Computed values

Formula	Symmetry	System	Method	Remark	Result	expt.
rhombohedral CrBr3	-	-	vdW-DF2	-	lattice constant a 6.562 angstrom; lattice parameter c 18.890 angstrom	a = 6.26, c = 18.2 Å (hexagonal cell)
monoclinic GeP	-	-	optB88-vdW	-	calculated minimum direct energy gap 0.54 eV	band gap = 0.9 eV
quartz-type GeO2	-	-	HSE06	-	calculated energy band gap 5.48 eV	band gap = 6.6 eV (hexagonal, quartz type)
monazite LaPO4	-	-	PBE, Reuss's bound, as under hydrostatic pressure	-	compression modulus 98 GPa	bulk modulus = 117 GPa (polycrystal)
Ga3Ce3Ge2O10S3	#190	-	r2SCAN	-	spin magnetic moment of Ce 0.93 μ_B	-
SrHI3O9	P21/c	-	HSEsol	-	lattice constant a 6.948 angstrom; lattice constant b 15.925 angstrom; lattice parameter c 7.299 angstrom; ∠(a, c) 93.08 °	-
Sr2Co2O5	Ima2	-	vdW-DF2	-	magnetization M 0.12 μB/atom	-
CuBa2TeO6	#12	structure from r2SCAN relaxation	B3LYP	-	calculated minimum direct energy gap 3.51 eV	-
scheelite-type CaMoO4	I41/a	-	PBE0	the highest of several in any direction	zone-centre longitudinal optic mode frequency 944 cm^-1	-
MnBaO3	#186	-	PBEsol	without LO-TO splitting	highest-frequency Γ mode without LO–TO splitting 666 cm^-1	highest zone-centre phonon = 660 cm⁻¹ (single crystal, 295 K, Raman)
Ti3SiC2 MAX phase	-	-	AM05	-	cell volume per atom 11.7 A^3/atom	volume = 11.96 Å³/atom (diffraction)
CsTa3O12Se2	#164	-	PBEsol	-	lattice constant a 5.542 angstrom; lattice parameter c 10.678 angstrom	a = 5.515, c = 10.571 Å (293 K, diffraction)
alpha-SnO	#129	-	BEEF-vdW	-	lattice constant a 3.892 angstrom; lattice parameter c 5.260 angstrom	a = 3.79, c = 4.83 Å (romarchite)
α-BeO	-	-	vdW-DF3-opt2	-	enthalpy of formation -2.96 eV/atom	formation enthalpy = -598.7 kJ/mol (bromellite, 298 K)
Na3AlF6	P21/c	-	PBE0	of the electrons alone, at long wavelengths	refractive index 1.34; n_max − n_min 0.00155	refractive index = 1.35 (at 5000 nm), size of the birefringence = 0.001 (cryolite, monoclinic, at 589 nm, maximum birefringence)
filled skutterudite Ru4EuSb12	-	-	r2SCANh	-	enthalpy of formation -0.42 eV/atom	-